crystal	space group	system	theory	remark	result	expt.
Pb3 S4 Sn1	Pm$\bar{3}$m, No. 221	-	PBEsol	-	formation energy from the elements -0.52 eV per atom	-
PdPTe	Cm	-	MACE-MPA-0 (machine-learned potential)	doubtful: it relaxed to a cell whose proportions differ from the given one's by over 8%	B$_{0}$ 74 GPa	-
alpha-Ga$_{2}$O$_{3}$	-	under uniaxial strain of +0.75% in the [1$\bar{1}$00] direction	MACE-MPA-0 (machine-learned potential)	-	volume 10.0 Å^3/atom	unstrained Ga2O3 (C2/m): volume = 10.44 Å³/atom (273 K, diffraction)
famatinite (Cu$_{3}$SbS$_{4}$)	-	(100)-plane biaxial strain: +1.5%	TPSS	-	mean density of states in a window of roughly ±0.2 eV centred on E$_{F}$ 0.184 states/eV per atom	-
Cd2 Se3 Zn1	I$\bar{4}$m2, No. 119	(001)-plane biaxial strain: +3%	Stillinger-Weber (force field)	-	total energy per atom referenced to zero strain 13.76 meV/atom; average of the two in-plane principal stresses (tension taken as positive) 2.738 GPa	-
Al1 Ga1 In2 Sb4	Pm, No. 6	-	HSE06@PBE	-	computed band gap E$_{g}$ 0.75 eV	-
Nb1 O5 V1	Cm, No. 8	(001)-plane biaxial strain: -0.8%	PBEsol	-	softest optical mode frequency at q = 0 (negative if unstable) 103.4 cm^-1; orientationally averaged electronic relative permittivity ε$_{r}$,∞ 5.693; orientationally averaged refractive index in the long-wavelength limit 2.386	-
Al2 Co1 Ru1	P4/mmm, No. 123	[110]–[001] shear strain: +4.5%	r2SCAN	-	softest optical mode frequency at q = 0 (negative if unstable) 185.7 cm^-1	-
N5 Nb4	I4/m, No. 87	-	LDA	-	mean density of states in a window of roughly ±0.2 eV centred on E$_{F}$ 0.217 states/eV per atom	-
Cr2I2ClBr3	-	sheet, +1% biaxial strain in its plane	MACE-MPA-0+D3(BJ) (machine-learned potential)	-	total energy per atom referenced to zero strain 1.245 meV/atom; average in-plane stress (tensile positive) 0.428 N/m	-
In3Al5N8	P3m1	+4.5% uniaxial strain along [0001], other dimensions held	PBEsol	-	average nearest-neighbor distance 1.980 Å; minimum distance from In to its nearest neighbors 2.108 Å; largest In–ligand distance in the first coordination shell 2.258 Å	-
fluorite-type NiSi$_{2}$	-	(001)-plane biaxial strain: +1.5%	GFN1-xTB (tight binding)	without LO-TO splitting	highest phonon wavenumber at q = 0 (without LO–TO splitting) 231 cm^-1	-
ordered Ta$_{0.8}$Nb$_{0.2}$N	P$\bar{6}$m2, No. 187	-	PET-OMat-S (machine-learned potential)	-	formation energy from the elements -1.19 eV per atom	-
ordered Ga$_{0.5}$Al$_{0.5}$N	P3m1, No. 156	under uniaxial strain of +1% in the [0001] direction	MS2	-	volume 11.2 Å^3/atom	-
Ga2 I1 N1	P$\bar{6}$m2, No. 187	-	rVV10	-	volume 22.6 Å^3/atom	-
O6 Pb1 Sr2 Ti1	P4/mmm, No. 123	-	PBE	-	computed band gap E$_{g}$ 1.30 eV	-
Al3 Ni1 Ru2	Pmmm, No. 47	under uniaxial strain of +0.75% in the [100] direction	r2SCAN+rVV10	-	mean density of states in a window of roughly ±0.4 eV centred on E$_{F}$ 0.316 states/eV per atom; total energy per atom referenced to zero strain 0.629 meV/atom; uniaxial stress (tension positive) 2.090 GPa	-
S2 Zr1	P$\bar{3}$m1, No. 164	(0001)-plane biaxial strain: -0.5%	PBE+D3(BJ)	-	volume 21.6 Å^3/atom	-
Pb3 S2 Se1	P$\bar{3}$m1, No. 164	-	AM05	-	computed lowest direct bandgap 0.224 eV	-
Al1 La1 O6 Sc1 Y1	R3, No. 146	-	PW91	doubtful	direction-averaged hole mass m$_{h}$ (harmonic mean) 1.995 m₀	-
ordered ZnSe$_{0.5}$Te$_{0.5}$	Pm, No. 6	-	PET-OMat-S+D3(BJ) (machine-learned potential)	-	formation energy from the elements -0.51 eV per atom	-
WVN2	Pmm2	-	PBEsol	-	mean density of states in a window of roughly ±0.2 eV centred on E$_{F}$ 0.469 states/eV per atom; average Fermi velocity 4.073 10⁵ m/s; shear modulus (VRH average) 246.1 GPa; E$_{Hill}$ 606.7 GPa; Hill-averaged Poisson ratio 0.233; isotropic aggregate V$_{P}$ 7.749 km s⁻¹	-
Ag3Cu3Sn2	Pmm2	-0.75% biaxial strain in the (001) plane	PBEsol	-	mean density of states in a window of roughly ±0.2 eV centred on E$_{F}$ 0.269 states/eV per atom; total energy per atom referenced to zero strain 0.717 meV/atom; average of the two in-plane principal stresses (tension taken as positive) -0.856 GPa	-
Ga1 Lu3 Ru3 V8	Pm$\bar{3}$m, No. 221	-	PBE	-	volume 16.4 Å^3/atom	-